compound & symmetry & method & bulk modulus [GPa] & experimental value \\
\hline
monoclinic InZnAgTe$_3$ & Cm & r²SCAN+rVV10 & 47 & - \\
NaAsF6 & Fm-3m & r²SCAN & 26 & - \\
monoclinic CsKO$_2$H$_2$ & P2$_1$ & r²SCAN+rVV10 & 27 & - \\
Ta3Fe7NiPt & P3m1 & r²SCAN & 182 & - \\
MgCdO2 & R-3m & r²SCAN & 154 & - \\
hexagonal NbLi$_2$H$_6$ & P$\bar{6}$2m & r²SCAN & 58 & - \\
hexagonal Sn$_5$GaMn$_6$Zr & P$\bar{6}$m2 & r²SCAN & 70 & - \\
orthorhombic Mn$_3$O$_4$ & Pbcm & r²SCAN & 162 & bulk modulus = 166.6 GPa (marokite type, powder, isothermal, high-pressure phase, extrapolated to zero pressure, K' assumed 4, diamond anvil cell XRD) \\
orthorhombic NbTiAs & Pnma & r²SCAN & 167 & - \\
α-Ta5Si3 & I4/mcm & PBEsol & 230 & - \\
Mn6ZnGaN2 & Fm-3m & r²SCAN & 120 & - \\
rhombohedral GaF$_3$ & - & r²SCAN & 43 & bulk modulus = 28 GPa (powder, angle-dispersive X-ray diffraction up to 10 GPa) \\
trigonal Cr$_2$Te$_3$ & P$\bar{3}$1c & r²SCAN & 45 & - \\
tetragonal PdNi$_2$Th$_2$ & P4/mbm & r²SCAN & 116 & - \\
S & Pbcn & r²SCAN+D4 & 8 & S (orthorhombic, Fddd): bulk modulus = 7.7 GPa \\
orthorhombic Ni$_2$Tm$_4$C$_5$ & Pmm2 & r²SCAN & 152 & - \\
Ca3V2Si4O14 & C2/c & r²SCAN+U & 107 & - \\
tetragonal Ni$_4$Ti$_4$Ge$_7$ & I4/mmm & PBEsol & 163 & - \\
hexagonal GaSrGe & P6$_3$/mmc & r²SCAN & 51 & - \\
geversite (PtSb$_2$) & - & r²SCAN+rVV10 & 123 & - \\
mullite-type Fe$_4$Bi$_2$O$_9$ & - & r²SCAN+U & 89 & bulk modulus = 74 GPa (X-ray diffraction in a diamond anvil cell) \\
tetragonal Be$_3$Co$_4$Ta & P4/mmm & r²SCAN & 222 & - \\
tetragonal MoTa$_4$C$_4$ & I4/m & r²SCAN & 292 & - \\
monoclinic CAsON$_2$S$_2$F$_5$ & P2$_1$/c & r²SCAN & 10 & - \\